[MVS] ZrTiPd₂Si₂ (I-4): density of states within about 0.4 eV of the Fermi level = 0.760 states/eV per atom
[DFT-HSE06] NiAs-type BaO (P63/mmc), at 8 GPa: lattice constant a = 3.662 Å, lattice constant c = 6.427 Å, density = 6.822 g/cm³, mean distance to the nearest neighbour = 2.656 Å, shortest distance from Ba to its first shell of neighbours = 2.656 Å, longest distance from Ba to its first shell of neighbours = 2.656 Å; vs expt.: BaO (Fm-3m) at ambient pressure: density = 5.992 g/cm³
[GLLB-SC] GaAl₅As₆ (Pmm2), at 0.5 GPa: computed band gap = 2.4 eV
[DFT-r2SCAN] Fe3Sn (Pm-3n): net magnetic moment = 2.0 μB/atom; vs expt.: Fe3Sn (P63/mmc): saturation moment per atom = 1.7 μB (single crystal, 2 K, SQUID magnetometry)
[DFT-HSE06] CsCoC₄O₄ (I-4), -1.5% biaxial strain in the (001) plane: computed smallest direct gap = 5.159 eV
[LDA+SOC] ReIr3 (P63/mmc) (remark: doubtful): density of states within about 0.2 eV of the Fermi level = 0.824 states/eV per atom
[DFT-r2SCAN] Co₂AgSb₄ (R-3m): volume = 20 Å³/atom
[LAK] Rb₂LiAlH₆ (Fm-3m): hole mass (harmonic mean over directions) = 0.754 m_e, median energy of the optical transitions = 7.441 eV
[DFT-PBEsol] PbSn₄Te₅ (I4/m): formation energy = -0.3 eV/atom
[r2SCAN+SOC] La2Pd4GaAl3 (P-4m2): volume = 20 Å³/atom
[r2SCAN-L] SrAuSe2 (C2/m) (remark: doubtful: the cells may differ in a second way, such as a distortion that only some of them made, so their differences needn't come from the stated change): density of states within about 0.2 eV of the Fermi level = 1.025 states/eV per atom, mean Fermi velocity = 2.167 10⁵ m/s
[PET-MAD-S 1.6 (machine-learned potential)] BaCaAl₄Se₄Te₄ (C222): volume = 31 Å³/atom
[DFT-PBEsol] BaSr₃Zr₄O₁₂ (P-42m), +1% biaxial strain in the (001) plane: volume = 14 Å³/atom
[rev-vdW-DF2] Nb2Re2S5Te3 (P3m1): volume = 20 Å³/atom
[DFT-r2SCAN] In₃O (R-3c): density = 7.330 g/cm³, mean distance to the nearest neighbour = 2.480 Å, lattice constant a = 6.184 Å, lattice constant c = 14.79 Å, mean distance from the In site to its 2 nearest neighbours = 2.480 Å
[MACE-MPA-0 (machine-learned potential)] Nb₇C₂N₅ (Immm), Immm order with 43% unlike pairs: volume = 11 Å³/atom